{"compound": "Si7Ge3Sn4", "space_group": "Imm2", "system": "+1.5% uniaxial strain along [010]", "method": "r2SCAN", "first-shell Ge bond distance (max.) [Å]": 2.605, "avg. transverse strain εT [%]": -0.345}
{"compound": "Co4WTi", "space_group": "F-43m, cubic", "method": "PBE", "net spin moment [Bohr magnetons per atom]": 0.20}
{"compound": "TaSi5C6", "space_group": "P31m, trigonal", "method": "PET-OMat-S (machine-learned potential)", "formation energy [eV per atom]": -0.08}
{"compound": "ordered Sn0.75Si0.25C", "space_group": "P-43m, cubic", "system": "+1.6% biaxial strain in the (001) plane, other dimensions held", "method": "LDA", "lowest zone-center optical phonon frequency (negative if imaginary) [cm-1]": 141.5, "mean electronic dielectric constant ε∞": 9.298, "mean long-wavelength refractive index": 3.049}
{"compound": "GeSi2", "space_group": "P-3m1", "system": "-1.2% biaxial strain in the (0001) plane", "method": "PBEsol", "lattice parameter along the a axis [Å]": 3.854, "length of lattice vector c [Å]": 9.609, "ρ_calc [g/cm3]": 3.460, "average nearest-neighbor distance [Å]": 2.371, "minimum distance from Ge to its nearest neighbors [Å]": 2.399, "first-shell Ge bond distance (max.) [Å]": 2.400}
{"compound": "NiTiSi4", "space_group": "Amm2, orthorhombic", "system": "at 4 GPa", "method": "r2SCAN", "volume per atom [Å3/atom]": 12.8}
{"compound": "copper indium oxide", "space_group": "P-6m2, hexagonal", "method": "MACE-MPA-0 (machine-learned potential)", "volume per atom [Å3/atom]": 13.6, "experiment": "CuInO2 (R-3m): volume 13.60 Å³/atom (diffraction)"}
{"compound": "ordered Mg0.6Cd0.4O", "space_group": "I4/mmm, tetragonal", "system": "+2.4% biaxial strain in the (100) plane, other dimensions held", "method": "LAK", "theoretical lowest direct bandgap [eV]": 2.700}
{"compound": "hcp lithium metal", "space_group": "P63/mmc, hexagonal", "method": "PBE", "remark": "doubtful", "average Fermi velocity [10⁵ m/s]": 7.959}
{"compound": "BiNiY", "space_group": "F-43m, cubic", "system": "on the lattice of YPtBi", "method": "BLYP", "lowest zone-center optical phonon frequency (negative if imaginary) [cm-1]": 84.14}
{"compound": "Nb2Zr2HfN5", "space_group": "R3m, rhombohedral", "system": "-1.6% biaxial strain in the (0001) plane", "method": "MACE-MPA-0 (machine-learned potential)", "ΔE vs. the undeformed cell [meV per atom]": 6.625, "average in-plane normal stress (+ tensile, − compressive) [GPa]": -5.755}
{"compound": "Ag2La2Si3O10", "space_group": "I4/mmm", "system": "on the lattice of Na2La2Si3O10", "method": "PBEsol", "hole effective mass (harmonic mean over directions) [m_0]": 1.829}
{"compound": "digallium tritelluride", "system": "ultrathin sheet", "method": "r2SCAN", "work function Φ [eV]": 5.28}
{"compound": "zinc metastannate", "space_group": "R3m, rhombohedral", "system": "+2.4% biaxial strain in the (0001) plane, other dimensions held", "method": "LDA", "remark": "without LO-TO splitting", "ω_max(Γ) [cm-1]": 556}
{"compound": "PbMn6Ge", "space_group": "P4/mmm, tetragonal", "method": "PBEsol", "remark": "not the ground state", "theoretical band-gap energy [eV]": 0.00}
{"compound": "Sr4Hf3O10", "space_group": "I4/mmm", "system": "on the lattice of Sr4Ti3O10", "method": "HSE03", "theoretical lowest direct bandgap [eV]": 5.301}
{"compound": "CrSi2", "space_group": "P6422", "system": "-2.25% biaxial strain in the (0001) plane", "method": "PBEsol", "ΔE vs. the undeformed cell [meV per atom]": 18.06, "average in-plane normal stress (+ tensile, − compressive) [GPa]": -11.60}
{"compound": "HfNbO4", "space_group": "P-4m2", "system": "at 15 GPa", "method": "PBEsol", "volume per atom [Å3/atom]": 9.9}
{"compound": "thallium monoselenide", "space_group": "Fm-3m, cubic", "method": "MS2", "DOS near EF (about ±0.2 eV) [states/eV per atom]": 0.551, "average Fermi velocity [10⁵ m/s]": 7.823}
{"compound": "Sn3SiO8", "space_group": "R-3", "method": "HSE06@PBE", "theoretical lowest direct bandgap [eV]": 3.041}
{"compound": "MoW2Si6", "space_group": "C222, orthorhombic", "system": "+1% biaxial strain in the (001) plane, other dimensions held", "method": "LDA", "remark": "doubtful: it includes the strain energy of another functional's geometry", "ΔE vs. the undeformed cell [meV per atom]": 9.704}
{"compound": "Zn2CdMgO4", "space_group": "P3m1, trigonal", "system": "+2.25% uniaxial strain along [11-20], other dimensions held", "method": "PBEsol", "average nearest-neighbor distance [Å]": 2.003, "minimum distance from O to its nearest neighbors [Å]": 1.964, "first-shell O bond distance (max.) [Å]": 2.234}
{"compound": "Cd2TiSnO6", "space_group": "R3", "system": "-1% biaxial strain in the (0001) plane", "method": "PBEsol", "electron effective mass [m_0]": 0.33}
{"compound": "ordered Sn0.5Ge0.25Si0.25", "space_group": "Pm, monoclinic", "method": "GFN1-xTB (tight binding)", "volume per atom [Å3/atom]": 27.8}
{"compound": "ordered Ge0.5Si0.5C", "space_group": "P-6m2, hexagonal", "system": "-0.5% uniaxial strain along [0001]", "method": "PBE", "theoretical band-gap energy [eV]": 1.32}
{"compound": "Ca6SiGeO2", "space_group": "Imm2, orthorhombic", "method": "PBE", "formation energy [eV per atom]": -1.52}
{"compound": "NbS2", "system": "sheet, +1.5% biaxial strain in its plane", "method": "PBE", "work function Φ [eV]": 6.27}
{"compound": "Cu2CdSnTe2S2", "space_group": "Fmm2", "system": "+2% biaxial strain in the (001) plane", "method": "r2SCAN", "volume per atom [Å3/atom]": 25.8}
{"compound": "BiSc3O6", "space_group": "R3, rhombohedral", "system": "+1.5% uniaxial strain along [0001]", "method": "PBEsol", "lattice parameter along the a axis [Å]": 5.479, "length of lattice vector c [Å]": 14.57, "ρ_calc [g/cm3]": 5.785, "average nearest-neighbor distance [Å]": 2.093, "minimum distance from Sc to its nearest neighbors [Å]": 2.039, "first-shell Sc bond distance (max.) [Å]": 2.205}
{"compound": "V2CaB2O7", "space_group": "R-3c, rhombohedral", "method": "PBE+U", "lattice parameter along the a axis [Å]": 5.011, "length of lattice vector c [Å]": 49.64}
{"compound": "ordered GeS0.5Se0.5", "system": "ultrathin sheet, +1% biaxial strain in its plane", "method": "r2SCAN", "remark": "doubtful: it relaxed to a cell whose proportions differ from the given one's by over 8%", "electron affinity (EA) [eV]": 3.27}
{"compound": "Al6NbTi", "space_group": "Cmmm, orthorhombic", "method": "optB88-vdW", "DOS near EF (about ±0.2 eV) [states/eV per atom]": 0.332}